Calculated properties

Measurements on Ba (Im-3m) find a longitudinal speed of sound of 2080 m/s, or 2.08 km/s (bcc, 293 K), a transverse speed of sound of 1.16 km/s (295 K) and a Debye temperature of 110 K (compiled low-temperature limit). We ran PET-OMAD-S (machine-learned potential) on Ba (Im-3m) and found that its speed of sound (longitudinal, polycrystalline) is 1.867 km s⁻¹, its shear sound speed (polycrystalline) is 1.151 km s⁻¹ and its θD from the mean sound velocity is 97.64 K.

When LaTl3 (Pm-3m) is measured, the band gap is 0 eV (AuCu3 type, a metal, no gap). We ran PBEsol on AuCu3-type LaTl3 and found that its theoretical bandgap is 0.00 eV.

When Cs2NaYCl6 (Fm-3m) is measured, the volume is 30.97 Å³/atom (diffraction). We ran r2SCAN on Cs2NaYCl6 (Fm-3m) and found that its volume is 30.9 A^3/atom.

When GaAl2P2Sb (P3m1) is calculated with PBEsol (remark: without LO-TO splitting), the highest-frequency Γ mode without LO–TO splitting is 412 1/cm.

We ran r2SCAN on B2 BePd (Pm-3m) and found that its electronic density of states near the Fermi level (within about 0.2 eV) is 0.394 states/eV per atom, its mean magnitude of the group velocity on the Fermi surface is 6.292 10⁵ m/s, its G_Hill is 68.78 GPa, its Young's modulus (Voigt–Reuss–Hill average) is 183.8 GPa, its C11 is 252.4 GPa and its C12 is 153.8 GPa.

As measured, unstrained ZnS (F-43m) has a highest zone-centre phonon of 277.5 cm⁻¹ (16 K, Raman scattering). We ran LDA on zinc-blende ZnS (F-43m) (+2.4% biaxial strain in the (001) plane, other dimensions held) (remark: without LO-TO splitting) and found that its highest-frequency Γ mode without LO–TO splitting is 272 1/cm.

Measurements on unstrained LiAlO2 (P41212) find a volume of 10.43 Å³/atom (345 K, diffraction). We ran PET-OMat-S (machine-learned potential) on layered α-LiAlO2 (uniaxial strain ε = -4.5% along [0001]) and found that its volume is 7.9 A^3/atom.

We ran PBEsol on ordered K0.25Li0.75I (Pm-3m) and found that its shear sound speed (polycrystalline) is 1.645 km s⁻¹ and its θD from the mean sound velocity is 172.8 K.

We ran PBEsol on Ti2ZrC3 (I4/mmm) and found that its crystal density is 5.642 g/cc, its mean nearest-neighbour distance is 2.136 Å, its unit-cell parameter a is 3.147 Å, its lattice constant c is 13.26 Å and its average of the 6 shortest interatomic distances from the Zr site is 2.243 Å.

When AlBP2 (P3m1) is calculated with PBEsol, the K0 is 108 GPa.

Experimentally, HfSiO4 (amorphous) at ambient pressure has a band gap of 6.0 eV. When HfSiO4 (I41/amd) (at 3 GPa) is calculated with HSE06@PBE, the theoretical bandgap is 7.50 eV.

We ran EAM (force field) on beta1-Cu3Al (Fm-3m) (+1.6% biaxial strain in the (001) plane) and found that its volume is 11.4 A^3/atom.

When Cd2MgS3 (Imm2) is calculated with PET-OMAD-S (machine-learned potential) (remark: without LO-TO splitting), the highest-frequency Γ mode without LO–TO splitting is 337 1/cm.

When LuTi3N4 (Pm-3m) is calculated with LAK (remark: doubtful: it includes the strain energy of another functional's geometry), the ΔE_mix vs. Fm-3m LuN and Fm-3m TiN is 153.3 meV/atom.

In experiments on unstrained C (diamond, Fd-3m), the electron mass is 0.386 m_e (single crystal, conductivity, time-resolved cyclotron resonance). We ran PBEsol on diamond (C) ((001) in-plane biaxial strain of -1%) and found that its CBM effective mass is 0.39 mₑ.

Experimentally, Bi (R-3m) has a volume of 35.38 Å³/atom (diffraction). We ran PBE on rhombohedral Bi (R-3m) and found that its volume is 36.8 A^3/atom.

In the lab, unstrained RbF (rocksalt, Fm-3m) shows a bulk modulus of 27 GPa (adiabatic). We ran PBEsol on RbF (Fm-3m) (keeping the CsF lattice) and found that its K0 is 10 GPa.

When antifluorite Li2Te (Fm-3m) (uniaxial [111] strain of +2.4%, laterally clamped) is calculated with GLLB-SC, the hole conductivity effective mass (directional harmonic mean) is 0.537 mₑ.

When O3-NaCoO2 is calculated with B3LYP, the theoretical bandgap is 4.17 eV.

Experiment gives Mo (Im-3m) an electron–phonon coupling constant of 0.41 (bcc, by McMillan's formula, Coulomb pseudopotential taken as 0.13). We ran r2SCAN on Mo (Im-3m) and found that its EPC constant λ is 0.421 and its mean free path le of conduction electrons at 300 K is 13.24 nm.

When Na2Te (Fm-3m) (at 4 GPa) is calculated with r2SCAN+D3(BJ), the theoretical direct band gap is 3.216 eV.

We ran PBEsol on Zr2Ag (I4/mmm) ((001) in-plane biaxial strain of +0.75%) (remark: without LO-TO splitting) and found that its highest-frequency Γ mode without LO–TO splitting is 203 1/cm.

In experiments on SiC (4H, P63mc) at ambient pressure, the thermal conductivity is 4.9 W/(cm K) (300 K) and the thermal conductivity is 345 W/(m K) (single crystal, along c, 300 K, semi-insulating). In experiments on SiC (α, P63mc) at ambient pressure, the thermal conductivity is 490 W/(m K) (in the basal plane). When SiC (P3m1) (at 5 GPa) is calculated with PET-MAD-S 1.6 (machine-learned potential), the orientation-averaged phonon thermal conductivity at 300 K is 472.6 W/mK, the lattice thermal conductivity perpendicular to the c axis at 300 K is 500.2 W/mK, the c-axis component of the lattice thermal conductivity tensor at 300 K is 417.4 W/mK and the directionally averaged lattice thermal conductivity at 300 K without isotope scattering is 525.9 W/mK.

Experimentally, unstrained SiO2 (P42/mnm) has an optical gap of 8.75 eV (single crystal, 290 K, optical absorption threshold). When β-cristobalite SiO2 (I-42d) ((110) in-plane biaxial strain of -3%) is calculated with HSE06@PBE, the theoretical direct band gap is 7.952 eV.